Computed values

formula	space group	system	measured	theory	remark	result
Ag$_{13}$In$_{2}$(11-3) surface	P-1	-	-	RPBE	on (11−3), next to Ag and In	RPBE activation energy for N$_{2}$ dissociation from the gas phase 5.64 eV; dissociative chemisorption energy of N$_{2}$ with fragments on neighbouring sites at the RPBE level 5.44 eV; transition-state energy E$_{TS}$ for dissociative adsorption of N$_{2}$ with the RPBE functional 5.637 eV
CdMg$_{2}$S$_{4}$Zn	I-42m	-	-	r2SCAN	-	electronic part of the relative permittivity at the r²SCAN level 4.54
AgBaGdTe$_{3}$	Cmcm	neutral gadolinium vacancy	-	r2SCAN	-	ΔM$_{tot}$ per vacancy 7.13 μ_B
Fe$_{3}$GeRh$_{4}$	Im-3m	elements: metals	-	r2SCAN	-	lowest energy change on exchanging the positions of two dissimilar atoms 0.15 eV
BeSiAsP	I212121	-	-	HSE06	-	V/N 17.7 Å3/atom
Al$_{5}$As$_{3}$S$_{3}$	Pmm2	-	-	HSE06+D3	-	V/N 21.9 Å3/atom
rhombohedral elemental antimony	R-3m	-	volume 30.14 Å³/atom (diffraction)	rev-vdW-DF2	-	V/N 31.3 Å3/atom
Cu$_{8}$NiO$_{16}$Sr$_{7}$	Cm	-	-	r2SCAN+U	the magnetic order is undecided	net magnetic moment μ 0.06 μ_B/atom
MoRu$_{2}$	Cmcm	-	-	r2SCAN	-	incompressibility 310 GPa
vanadium hemicarbide	P-3m1	-	-	r2SCAN, harmonic	-	lowest Γ-point optical phonon frequency (r2SCAN, negative if imaginary) 217 cm-1; highest zone-centre mode frequency from r²SCAN, neglecting LO–TO splitting 684 cm-1; lowest cell-doubling phonon frequency (r2SCAN, negative if imaginary) 97 cm-1; max. imag. phonon freq. (r2SCAN, listed as negative, 0 if none) 0 cm-1; highest r2SCAN phonon frequency 734 cm-1; average phonon frequency (r2SCAN) 406 cm-1
Sn$_{4}$Ti$_{7}$(02-21) surface	R-3m	-	-	r2SCAN	on (02−21), next to Ti, at a higher saddle than the lowest, with the bond at 1.29 Å	transition-state (TS) energy for H$_{2}$O splitting at the r2SCAN level -0.508 eV
As$_{4}$GeSe$_{7}$	P-3m1	-	-	optB86b-vdW	-	density 5.59 g cm⁻³; energy relative to the most stable decomposition products 5 meV/atom
La$_{2}$MgNi$_{2}$(211) surface	P4/mbm	spin-unpolarized	-	r2SCAN	-	surface energy 0.93 J/m^2
strontium silicofluoride	R-3m	-	-	r2SCAN+rVV10	-	V/N 11.4 Å3/atom
Tb2Pt3Ge5	Cmc21	-	-	r2SCAN+rVV10	-	V/N 18.1 Å3/atom
BaCu$_{2}$Pd$_{3}$(10-10) surface	P6/mmm	-	-	PBEsol	-	work function 2.72 eV